When NaLiCdTe<sub>2</sub> (Cmc2<sub>1</sub>, orthorhombic) is calculated with r²SCAN+rVV10, the volume per atom is 27.5 Å3/atom. Experimentally, CrB4 (Immm) has a volume of 7.45 Å³/atom (diffraction). We ran revTPSS on CrB4 (Pnnm) and found that its volume per atom is 7.2 Å3/atom. We ran HSE06 on Ga<sub>5</sub>Al<sub>4</sub>SbAs<sub>8</sub> (Imm2, orthorhombic) and found that its volume per atom is 23.6 Å3/atom. In experiments on ScPt3 (Pm-3m), the volume is 15.45 Å³/atom (diffraction). We ran r2SCAN on ScPt<sub>3</sub> (P6<sub>3</sub>/mmc, hexagonal) and found that its volume per atom is 15.8 Å3/atom. When LaCu<sub>3</sub> (Pmma, orthorhombic) is calculated with r²SCAN+rVV10, the volume per atom is 17.4 Å3/atom. When ScZr5ZnSb (C2) is calculated with r²SCAN+rVV10, the volume per atom is 22.2 Å3/atom. We ran HSE06 on CaO<sub>2</sub> (calcium peroxide) (C2/c, monoclinic) and found that its volume per atom is 12.4 Å3/atom. We ran HSE06 on ZnBeAsN<sub>3</sub> (Cc, monoclinic) and found that its volume per atom is 9.9 Å3/atom. When Sc<sub>9</sub>Bi<sub>5</sub>O<sub>5</sub> (P4/n, tetragonal) is calculated with r²SCAN+rVV10, the volume per atom is 19.4 Å3/atom. We ran r2SCAN on HfPt<sub>5</sub>Al (P4/mmm, tetragonal) and found that its volume per atom is 16.2 Å3/atom. We ran r2SCAN on Sc<sub>3</sub>HfN<sub>3</sub> (Pm-3m, cubic) and found that its volume per atom is 13.1 Å3/atom. We ran r2SCAN on CsLaTa<sub>2</sub>O<sub>7</sub> (Pmc2<sub>1</sub>, orthorhombic) and found that its volume per atom is 15.7 Å3/atom. We ran r²SCAN+rVV10 on Sc2AlSbS6 (R-3) and found that its volume per atom is 21.3 Å3/atom. When Ga<sub>2</sub>SeS (R3m, rhombohedral) is calculated with HSE06+D3, the volume per atom is 22.3 Å3/atom. When Zn<sub>2</sub>SiS<sub>4</sub> (Pnma, orthorhombic) is calculated with HSE06+D3, the volume per atom is 20.6 Å3/atom. We ran r2SCAN on La<sub>4</sub>AgCu<sub>3</sub>O<sub>4</sub>Se<sub>4</sub> (P-42m, tetragonal) and found that its volume per atom is 18.6 Å3/atom. When CsRbSiTe3 (P-1) is calculated with PBEsol, the volume per atom is 41.6 Å3/atom. We ran r²SCANh on TlAgZn7Be7S16 (Cm) and found that its volume per atom is 17.9 Å3/atom. We ran r2SCAN on Ca<sub>2</sub>C<sub>3</sub>H<sub>3</sub>Br<sub>4</sub> (P-3, trigonal) and found that its volume per atom is 21.0 Å3/atom. When Sc<sub>6</sub>CoTe<sub>2</sub> (P-62m, hexagonal) is calculated with r²SCAN+rVV10, the volume per atom is 21.4 Å3/atom. When Mg<sub>11</sub>Mo<sub>12</sub>O<sub>48</sub> (P-1, triclinic) is calculated with r²SCAN+U, the volume per atom is 13.4 Å3/atom. We ran r²SCAN+rVV10 on Ag<sub>2</sub>CdGeTe<sub>4</sub> (I-4, tetragonal) and found that its volume per atom is 31.7 Å3/atom. When Na2AuB5O9 (P212121) is calculated with r2SCAN, the volume per atom is 10.4 Å3/atom. We ran r2SCAN on Mg<sub>2</sub>HfTi<sub>2</sub>CN<sub>4</sub> (R-3m, rhombohedral) and found that its volume per atom is 10.4 Å3/atom.